With GGA-PBEsol, we obtain for the neutral Li_i defect in MgGa2O4 (magnesium gallate) (space group R3m, rhombohedral) (supercell size: 28 atoms) a maximum displacement of a host atom from its unrelaxed position of 0.341 angstrom.
Calculations on a (11-20)-oriented surface of Zn2SSe (space group R3m, rhombohedral) (t_film = 7.8 Å) with PBE+D3(BJ) yield a calculated energy gap of 2.24 eV.
With GGA-PBEsol, we obtain for Hf2SiGe3N8 (space group Cm) a mean separation ⟨d⟩ between germanium and its 3 closest neighbors of 1.956 angstrom and a mean separation ⟨d⟩ between silicon and its 3 closest neighbors of 1.894 angstrom.
Calculations on a (110)-oriented surface of W2GeSi3 (space group P4mm, tetragonal) (t_film = 4.6 Å) with rev-vdW-DF2 (remark: doubtful: it includes the strain energy of another functional's geometry) yield a surface energy γ of 2.30 J/m^2.
Calculations on a (110)-oriented surface of intermetallic IrInBi (space group F-43m, cubic) (t_film = 6.8 Å) with DFT-LDA yield a surface energy γ of 0.97 J/m^2.
Calculations on the neutral V_Sb defect (next to 6 Te) in a sheet of Sb2SeTe2 (35-atom host supercell, chemical potentials taken from the elemental phases) with GGA-PBEsol yield a formation energy of 1.80 eV.
Calculations on yttrium scandium aluminum nitride (Y2ScAl5N8) (space group P1, triclinic) with GGA-PBEsol yield a volume per atom of 10.5 Å³ per atom.
Calculations on C15 ZrV2 with GGA-PBE yield a lattice constant a of 7.353 angstrom, a ρ of 6.453 g cm⁻³, a mean distance to the closest neighbouring atom of 2.749 angstrom and a mean separation ⟨d⟩ between vanadium and its 6 closest neighbors of 2.600 angstrom. In the lab, ZrV2 (Fd-3m) shows a = 7.416 Å (MgCu2 type) and a density of 6.4 g/cm³.
Calculations on the W_Nb defect in A15 niobium-germanium (space group Pm-3n, cubic) (substitution level 1/24) with r²SCAN yield a substitution energy E_sub of 0.42 eV.
With vdW-DF-cx, we obtain for the Zr_Hf defect in hafnium titanium nitride (HfTiN2) (space group P4/mmm, tetragonal) (substitution level 1/8) a N(E) within ~0.4 eV of EF of 0.384 states/eV per atom.
With MACE-MPA-0 (machine-learned potential), we obtain for In2ScAlO6 (space group R3) a G_VRH of 80.76 GPa, an aggregate Young's modulus Y (VRH) of 209.1 GPa, an elastic stiffness constant C11 of 307.3 GPa, an elastic stiffness constant C12 of 139.6 GPa, an elastic stiffness constant C13 of 102.9 GPa and an elastic stiffness constant C33 of 241.7 GPa.
Calculations on Cu4BiSb3S8 (space group Pm) with GGA-PBEsol yield a calculated energy gap of 0.53 eV.
With GGA-PBE, we obtain for a (110)-oriented surface of B2 AlRu (space group Pm-3m, cubic) (t_film = 8.5 Å) a N(E) within ~0.2 eV of EF of 0.874 states/eV per atom.
Calculations on gallium aluminum indium antimonide (Ga3AlIn2Sb6) (space group Cm, monoclinic) with GGA-PBEsol (remark: doubtful: the cells may differ in a second way, such as a distortion that only some of them made, so their differences needn't come from the stated change) yield a N(E) within ~0.4 eV of EF of 0.410 states/eV per atom.
With EAM (force field), we obtain for a (10-11)-oriented surface of intermetallic Pt2Cu3 (space group R-3m, rhombohedral) (t_film = 9.2 Å) a surface energy γ of 2.16 J/m^2.
Calculations on a sheet of InGaSe2 (space group R3m) (4 layers) with r²SCAN+D4 (remark: doubtful) yield an E_vac − E_VBM of 5.09 eV.
Calculations on the neutral V_N defect in hexagonal gallium(III) nitride (supercell size: 36 atoms) with GGA-PBE (remark: doubtful) yield a net spin magnetization integrated over the cell of 0.481 μB and a maximum local spin moment of 0.014 μB.
Calculations on ThTiB4 (space group Cmmm) with DFT-LDA yield a N(E) within ~0.4 eV of EF of 0.335 states/eV per atom.
Calculations on zirconium titanium telluride (ZrTiTe4) (space group P2/m, monoclinic) with PBE+D3(BJ) yield an average interlayer spacing of 6.444 angstrom.
With GGA-PBEsol, we obtain for tantalum niobium arsenide (TaNbAs4) (space group Cm, monoclinic) a G_VRH of 100.7 GPa, an aggregate Young's modulus Y (VRH) of 244.7 GPa, a ν_VRH of 0.215, a longitudinal sound speed in the polycrystalline material of 5.561 km s⁻¹, an aggregate shear-wave velocity VS of 3.352 km s⁻¹ and an elastic-constant Debye temperature TD of 423.4 K.
With DFT-LDA, we obtain for scandium gallium aluminum nitride (ScGaAlN3) (space group P3m1, trigonal) (remark: doubtful: it includes the strain energy of another functional's geometry) a formation enthalpy of -1.37 eV per atom.
With r²SCAN+D4, we obtain for a (10-10)-oriented surface of intermetallic LuAl3 (space group P6_3/mmc, hexagonal) (t_film = 10.5 Å) a N(E) within ~0.2 eV of EF of 0.376 states/eV per atom.
Calculations on the Pt_Ru defect in intermetallic RuCoAl2 (space group I4/mmm, tetragonal) (Pt doping level: 25%) with PW91 (remark: doubtful) yield a N(E) within ~0.4 eV of EF of 0.318 states/eV per atom.
Calculations on Zn substituting for Fe in VFe2Al (space group Immm) (under +2% of biaxial strain in the (110) plane, 6.25% Zn) with GGA-PBE yield a lattice constant a of 3.998 angstrom, a lattice parameter b of 4.125 angstrom, a c lattice constant of 5.833 angstrom, an average distance from the dopant site to its 8 nearest neighbors of 2.545 angstrom and a lattice volume change on a per-atom basis of 0.662 %.
With GGA-PBEsol, we obtain for the P_Si defect (site 2 of 3) in NbSi3C4 (space group P3m1, trigonal) (substitution level 1/12) a substitution energy E_sub of 0.85 eV.
With PBE+SOC, we obtain for the Li_Au defect in intermetallic LaAuSn (space group P6_3mc, hexagonal) (25% Li-doped, under +1.2% (0001) epitaxial strain) a N(E) within ~0.4 eV of EF of 0.235 states/eV per atom.
With GGA-PBE, we obtain for a slab model of the (0001) surface of Co (cobalt) (approx. thickness 14 Å, Fe instead of the outermost Co) a magnetic moment per atom of 1.87 μB per atom.
With r²SCAN, we obtain for Sc3B5As7P (space group Pm, monoclinic) (remark: doubtful: it includes the strain energy of another functional's geometry) a formation enthalpy of -0.29 eV per atom.
Calculations on the Ca_La defect in B1 lanthanum arsenide (Ca doping level: 12.5%) with GGA-PBE yield a N(E) within ~0.4 eV of EF of 0.326 states/eV per atom.
Calculations on the (11-20) surface of wurtzite CdTe (space group P63mc) (9.3 Å film) with GGA-PBE yield a calculated energy gap of 1.58 eV. Experimentally, CdTe (wurtzite, P63mc) has a band gap of 1.53 eV (nanostructure, micro-photoluminescence).
Calculations on the (11-20) surface of TaW2N3 (space group P-6m2) (4.4 Å film) with r²SCAN+SOC yield an electron work function of 4.19 eV.
With HSE, we obtain for a (11-20)-oriented surface of GaAlNP (space group P3m1, trigonal) (t_film = 6.9 Å) a calculated energy gap of 2.39 eV.